First-principles data

Crystal  Space group  Case  Functional  Remark  Result  experiment
monoclinic Ca2MgZn4ON4  P2_1/m  -  r²SCAN  -  G-modulus 78 GPa; elastic modulus (E) 196 GPa  -
Sc3TiTa2  P4mm  -  r²SCAN  -  V/N 22 Å³/atom  -
LiVO3  C2/c  (310) surface  r²SCAN  perhaps lowered by a distortion  specific surface energy 0.7 J m⁻²  -
orthorhombic NbO(AsO4)  P2_12_12_1  -  r²SCAN  -  bulk elastic modulus 54 GPa  -
trigonal Sc3Ti4Ge2N10  P-3m1  -  r²SCAN  -  V/N 11 Å³/atom  -
orthorhombic Sr2Bi2O7  Imma  wavelength: 430, thickness: 400, diameter: 20, bias: 0.8, gap: HSE06, bands: semilocal  a photodiode's simulation (drift-diffusion, with HSE06's gap and AMSET on r²SCAN's bands)  -  photodiode 3 dB bandwidth 7.64 GHz; photodiode quantum efficiency (QE) at 430 nm 93 %; η × f_3dB 7.12 GHz; saturation photocurrent density 2806.1 A/cm²  -
tetragonal HgIn  I4_1md  -  r²SCAN  -  V/N 26 Å³/atom  HgIn (R-3m): volume 24.12 Å³/atom (diffraction)
hexagonal RbBaTiTaO6  P6_3/mmc  -  r²SCAN  -  total magnetic moment per atom 0.0 Bohr magnetons per atom  -
rhombohedral WFe7Al12Si10  R3  -  r²SCAN  -  bulk elastic modulus 123 GPa  -
VCoGa2  Pnma  -  r²SCAN  -  total magnetic moment per atom 0.0 Bohr magnetons per atom  -
tetragonal YPt2CdBi2  I-42d  -  r²SCAN+rVV10  -  enthalpy of formation -0.7 eV/atom  -
L12 TiPd3  Pm-3m  -  r²SCAN  -  bulk elastic modulus 199 GPa  -
Heusler Co2FeGa  -  -  r²SCAN+DMFT at 600 K with a fixed double counting  -  resistivity change with the assumed scattering rate scaled by 0.1 8 %; paramagnetic PF (DMFT, 600 K) 1.6 μW/(cm K²); electronic thermal conductivity κe in the paramagnetic state at 600 K from DMFT 9.0 W/(m·K)  -
trigonal Hg2W3MoSe6S2  P-3m1  temperature: 600, bands: hse06, carriers: electrons, doping: 19  AMSET without the carriers' screening of phonons (r²SCAN's bands fitted to HSE06's, with spin-orbit coupling)  -  Seebeck coefficient calculated with AMSET at 600 K and an electron concentration of 10¹⁹ cm⁻³ -488 μV K⁻¹  -
tetragonal NiPt2In6  I4/mmm  -  r²SCAN  -  average interband ε2 from 800 to 2500 nm 21.3; average 700–1350 nm optical absorption per particle volume for a small spherical nanoparticle in water 3.2 μm² per μm³; average 400–700 nm optical absorption per particle volume for a small spherical nanoparticle in water 20.7 μm² per μm³  -
triclinic SrCaTa4Si8O28  P1  -  r²SCAN  -  G-modulus 54 GPa; elastic modulus (E) 135 GPa  -
tetragonal NiSc4N3  P4mm  pair: N Ni  a learned potential  -  energy cost of the most favorable two-atom site exchange from a machine learning interatomic potential, in cells relaxed by that potential and not by DFT 5.82 eV  -
trigonal Y2O2S  -  -  HSE06  -  computed VBM–CBM gap 4.1 eV  band gap 4.6 eV
rhombohedral NaTa3Ir3CuSnGeSb2  R3m  -  HSE06  -  HSE06 BTE mean free path Λ50 at 50% thermal conductivity accumulation at 300 K 7.2 nm; proportion of heat-carrying phonon scattering due to 4-phonon interactions at 300 K (Peierls-Boltzmann equation, HSE06 hybrid functional) 13.9 %  -
rhombohedral Sr4Ti3Nb2O15  R-3m  -  DD-r²SCANH with spin-orbit coupling  -  computed VBM–CBM gap 3.5 eV  -
cubic TiV2O4  Fd-3m  -  r²SCAN+U  -  G-modulus 68 GPa; elastic modulus (E) 181 GPa  -
monoclinic Ba(IO3)2  C2/c  -  r²SCAN+rVV10  -  bulk elastic modulus 30 GPa  -
tetragonal Mg4GeSe5  I4/m  -  r²SCAN+rVV10  -  total magnetic moment per atom 0.0 Bohr magnetons per atom  -
(100)-oriented tetragonal BaPd2O3 surface  I4_1/amd  -  r²SCAN  may be polar  specific surface energy 1.2 J m⁻²  -
(110)-oriented orthorhombic BeVF4 surface  Cmcm  -  r²SCAN+rVV10  -  specific surface energy 0.7 J m⁻²  -
(221)-oriented orthorhombic V2C surface  Pbcn  -  r²SCAN  -  work function φ 3.2 eV  -
cubic Ge3N4  I-43d  -  r²SCAN, quasi-harmonic to first order  -  αV/3 at 300 K (r2SCAN) 2.7 ×10⁻⁶ K⁻¹; r²SCAN mean coefficient of linear thermal expansion (CLTE) between 300 and 1000 K 4.1 ×10⁻⁶ K⁻¹; mode-averaged Grüneisen parameter at 300 K calculated with the r²SCAN functional 0.67; (∂P/∂T)_V at 300 K (r2SCAN) 1.62 MPa/K  -
monoclinic Gd2Si2O7  C2/m  -  HSE06  -  computed direct band gap 6.39 eV; computed band-gap energy (incl. SOC) 6.28 eV  -
monoclinic Cs3MoO4  P2_1/m  -  r²SCAN+U  -  G-modulus 7 GPa; elastic modulus (E) 19 GPa  -
tetragonal Nb3V5O20  P4  -  r²SCAN  without LO-TO splitting  highest optical phonon frequency at Γ 1031 cm^-1  -
monoclinic Lu2O2(SO4)  C2/c  -  r²SCAN  -  V/N 11 Å³/atom  -
Sr2Hg2Nb3O10  I4/mmm  -  r²SCAN+rVV10, from the optical spectrum  -  Drude plasma frequency 3.16 eV  -